DFT results

Crystal, Symmetry, measured, Method, Result
Mg4S5O18, No. 2, -, r²SCAN+rVV10, shear modulus 43.2 GPa; Young's modulus 108 GPa
LiCuSc2S4, No. 12, -, r2SCAN, formation energy -1.7 eV/atom
LiAuBr2, No. 166, -, HSE06, computed band gap 3.7 eV
CrGeWO6, No. 102, -, PBE, largest atomic moment 2.14 μB; magnetisation 0.00 T; lead of parallel spins over the best other order -59 meV per magnetic atom
α-LiAlSiO4, No. 146, "LiAlSiO4 (α-eucryptite): density 2.63 g/cm³ (natural mineral, specific gravity)", PBE0, computed least direct gap 7.89 eV; density 2.66 g/cm³; energy above competing phases -21 meV/atom
Be4Ti4N7, No. 164, -, r2SCAN, formation energy -1.5 eV/atom
TlCl2, I41/a, -, rev-vdW-DF2, volume 32 Å³/atom
chromium(II) fluoride (CrF2), No. 14, volume 12.96 Å³/atom (diffraction), r²SCAN+U+rVV10, volume 13 Å³/atom